DFT results

According to HSE06@PBE, a two-dimensional structure of cadmium(II) bromide (bilayer, parallel stacking, Br over Br) has a computed smallest direct gap of 4.239 eV.
According to WC, HfZr3Ti3In (space group P-6m2) (1 + 1 superlattice) has a computed band gap of 0.00 eV.
At the PET-OMAD-S (machine-learned potential) level, Ag1 Br1 Ga2 S3 (space group Cm) shows a volume of 23.2 Å³/atom.
According to rVV10, a two-dimensional structure of As1 Co2 Te2 (double layer, interlayer rotation 180°, Te–Te eclipsed across the interface) has a density of states within about 0.2 eV of the Fermi level of 0.610 states/eV per atom and a binding energy of the two layers of 0.362 J/m².
At the PBEsol level, RbScSeS (space group Pm) (3 + 3 superlattice) shows a volume of 25.1 Å³/atom.
At the HSE12 level, ordered CaZn0.5Cd0.5P (space group Cm) (1/1 superlattice) shows an onset of strong absorption (10 per μm) of 2.603 eV, a reflectance at 589 nm of 32.60 %, a refractive index at 589 nm of 3.659, an extinction coefficient at 589 nm of 0.090, a refractive index at 193 nm of 1.119 and an extinction coefficient at 193 nm of 2.037.
According to r2SCAN, Cu1 La1 Si1 Zn2 (space group Imm2) has a lattice constant a of 4.185 Å, a lattice constant b of 4.220 Å, a lattice constant c of 10.30 Å, a density of 6.597 g/cm³, a mean distance to the nearest neighbour of 2.611 Å and a mean distance from Si to its 5 nearest neighbours of 2.465 Å.
According to PET-OMat-S (machine-learned potential), NbNi (space group Pmma) has a formation energy of -0.14 eV/atom. As measured, Nb6.5Ni6.5 (alloy, R-3m) has a formation enthalpy of -293.8 kJ/mol (calorimetry).
According to CHGNet 0.3.0 (machine-learned potential), Cu1 Ni1 (space group P-3m1) (4/4 superlattice) has a volume of 11.2 Å³/atom.
At the r2SCAN level, La1 Lu1 O8 V2 (space group P2/c) (2/2 superlattice) shows a volume of 14.0 Å³/atom.
According to r2SCAN+D3(BJ)-ATM, Au1 In2 Sb1 Sn2 (space group P2/c) (2/2 superlattice) has a volume of 27.3 Å³/atom.
At the TPSS level, Mg1 Pt2 Ta1 (space group P4/mmm) shows a density of states within about 0.4 eV of the Fermi level of 0.432 states/eV per atom.
At the DD-r2SCANH level, ordered BaMo0.5W0.5O4 (space group P2/c) (2/2 superlattice) shows a computed band gap of 7.14 eV.
According to mBEEF, Ge2 Nd1 Pt2 (space group I4/mmm) has a density of states within about 0.4 eV of the Fermi level of 1.162 states/eV per atom, a spin polarisation near the Fermi level of 52.88 % and a largest spin moment on one atom of 3.010 μB.
At the r2SCAN level, Nb2 S1 Te2 (space group C2/m) shows a formation energy of -0.76 eV/atom.
According to PBEsol, Bi1 K2 S2 Sb1 Te2 (space group P21/m) (2/2 superlattice) has a volume of 30.4 Å³/atom.
According to PBEsol, Ti2AgAu (space group Pmm2) (3 + 3 superlattice) has a formation energy of -0.20 eV/atom.
At the LC-ωPBE level, KRbGd2Se2S2 (space group P2/m) (1 + 1 superlattice) shows a largest spin moment on one atom of 6.992 μB.
According to r2SCAN, Cs3Rb3TeSe5 (space group P31m) (2 + 2 superlattice) has a density of 3.692 g/cm³, a mean distance to the nearest neighbour of 3.036 Å, a lattice constant a of 9.702 Å, a lattice constant c of 12.99 Å, a mean distance from Rb to its 6 nearest neighbours of 3.606 Å and a mean distance from Cs to its 6 nearest neighbours of 3.689 Å.
According to GFN1-xTB (tight binding), rock-salt InAs (space group Fm-3m) has a volume of 19.5 Å³/atom. In experiments on InAs (F-43m), the volume is 27.79 Å³/atom (diffraction).
At the PBEsol+SOC level, Al2 Cu4 Nb1 Ti1 (space group P4/mmm) (1/1 superlattice) shows a net magnetic moment of 0.08 μB/atom.
According to PBEsol, Al1 Mg4 Y6 Zn1 (space group P2/m) (1/1 superlattice) has a density of states within about 0.4 eV of the Fermi level of 0.927 states/eV per atom.
At the MACE-MPA-0 (machine-learned potential) level, Nb1 Pt3 (space group I4/mmm) shows a formation energy of -0.66 eV/atom.
According to SevenNet-0 (machine-learned potential), ordered Rb0.5K0.5O (space group Aem2) (1/1 superlattice) has an elastic Debye temperature of 268.6 K.